Computed values

PW91 run on L11 CuNi (remark: doubtful: it includes the strain energy of another functional's geometry) finished: formation energy = 0.0 eV per atom
GGA-PBE run on Ti12BCSi4 (P-62m), (0001) biaxial strain, ε = +0.8% finished: volume = 15 Å³ per atom
r²SCAN run on W3MoGeSi7 (Cm), +1.2% biaxial strain in the (001) plane finished: density of states within about 0.4 eV of the Fermi level = 0.114 states/eV per atom, energy relative to the unstrained cell = 6.253 meV/atom, mean in-plane stress, positive in tension = 6.054 GPa
GGA-PBE run on WO3 (tungstia) (P-421m) (remark: doubtful) finished: hole mass (harmonic mean over directions) = 1.768 m_e
GGA-PBEsol run on SnGePCl, sheet (remark: doubtful: the k-points may have missed a band edge, or a crossing of bands) finished: mean electron effective mass = 0.49 electron masses
revPBE run on Lu2LaAlO6 (I4/m) (remark: doubtful) finished: hole mass (harmonic mean over directions) = 1.583 m_e
GGA-PBE run on rhombohedral elemental antimony (remark: without LO-TO splitting) finished: highest zone-center phonon frequency = 151 cm⁻¹ [experiment: highest zone-centre phonon = 150 cm⁻¹ (at room temperature, by Raman spectroscopy, on crystalline antimony of 99.999% purity)]
MACE-MPA-0 (machine-learned potential) run on NiSi (nickel monosilicide) (Pmmn) (remark: doubtful: it relaxed to a cell whose proportions differ from the given one's by over 8%) finished: energy relative to the P213 structure = -2.45 meV/atom
GGA-PBEsol run on CsSr2AsI2 (P-6m2) finished: elastic Debye temperature = 165.0 K
GGA-PBE run on SbAlPAs (R3m) finished: formation energy = -0.1 eV per atom
GGA-PBE run on ordered Ta0.5Nb0.5N (Pmmn), under 10 GPa pressure finished: lattice constant a = 3.066 Å, lattice constant b = 4.326 Å, lattice constant c = 6.325 Å, density = 11.95 g/cm³, mean distance to the nearest neighbour = 2.179 Å, shortest distance from Nb to its first shell of neighbours = 2.179 Å
GGA-PBEsol run on HfZrS4 (I-4m2) finished: volume = 23 Å³ per atom
optB88-vdW run on K3Sb2Cl9 (P321), (0001) biaxial strain, ε = -1.5% finished: mean electron effective mass = 0.97 electron masses
r²SCAN run on Ba2SnTiO6 (P4mm), strained +3% in shear between [001] and [100] finished: mean electron effective mass = 0.52 electron masses
optB88-vdW run on HfTiTaN3 (P-3m1) (remark: doubtful: it includes the strain energy of another functional's geometry) finished: formation energy = -1.7 eV per atom
GGA-PBEsol run on GeSiO4 (P21), -1.6% biaxial strain in the (001) plane finished: longest distance from Ge to its first shell of neighbours = 1.755 Å, strain normal to the (001) plane = 0.164 %
GGA-PBEsol run on ordered PtGe0.5Si0.5 (Pm), under 4 GPa pressure finished: lattice constant a = 5.647 Å, lattice constant b = 3.608 Å, lattice constant c = 11.95 Å, density = 13.39 g/cm³, mean distance to the nearest neighbour = 2.441 Å, shortest distance from Pt to its first shell of neighbours = 2.395 Å
BLYP run on BiGe2SbS5, freestanding sheet (remark: doubtful) finished: ionization potential = 5.4 eV
rVV10 run on HfPtTe4 (P2/m) finished: theoretical band gap = 0.0 eV
GGA-PBE run on PdIn (R-3m) finished: volume = 19 Å³ per atom
GFN1-xTB (tight binding) run on GeSi2N4 (Pm), -2% uniaxial strain along [001] finished: hole mass (harmonic mean over directions) = 1.914 m_e, energy relative to the unstrained cell = 2.806 meV/atom, uniaxial stress, positive in tension = -3.717 GPa
B3PW91 run on 2H-tungsten(IV) telluride (P63/mmc) finished: theoretical smallest direct gap = 1.881 eV
r2SCAN+D4 run on ordered Mg0.5Zn0.5O (Cm) (remark: doubtful: it includes the strain energy of another functional's geometry) finished: formation energy = -2.3 eV per atom
HSE run on ordered Al0.5In0.5N (Cm), +1.5% (001) biaxial strain, out-of-plane dimension fixed finished: theoretical band gap = 2.2 eV [experiment: Al0.5In0.5N (alloy, wurtzite, P63mc): optical gap = 2.56 eV (film, sputtered on sapphire, degenerate n-type 10^20-10^21 cm-3, Burstein-Moss shifted)]
PBE+U run on Li2FeF4 (P4122) finished: volume = 11 Å³ per atom
GGA-PBE run on TbCoB4 (Pbam) finished: formation energy = -0.6 eV per atom
RPBE run on Be2Cr (P63/mmc), -2.4% biaxial strain in the (10-10) plane (remark: doubtful) finished: density of states within about 0.4 eV of the Fermi level = 0.369 states/eV per atom
PBE+D3(BJ) run on SiTeO4 (Cmmm), under 5 GPa pressure finished: volume = 11 Å³ per atom
LDA run on Ti4S3Se3Te2 (Pm) (remark: doubtful) finished: density of states within about 0.4 eV of the Fermi level = 0.638 states/eV per atom
GGA-PBE run on pyrochlore Lu2Zr2O7 (Fd-3m) finished: formation energy = -3.4 eV per atom
GGA-PBEsol run on ordered Ta0.5Nb0.5Ru (P4/mmm), (001) biaxial strain, ε = -1.6% finished: density of states within about 0.2 eV of the Fermi level = 0.834 states/eV per atom, mean Fermi velocity = 4.178 10⁵ m/s, mean in-plane stress, positive in tension = -4.798 GPa
GGA-PBE run on Y2GeMoS8 (I-4m2) (remark: doubtful) finished: hole mass (harmonic mean over directions) = 1.980 m_e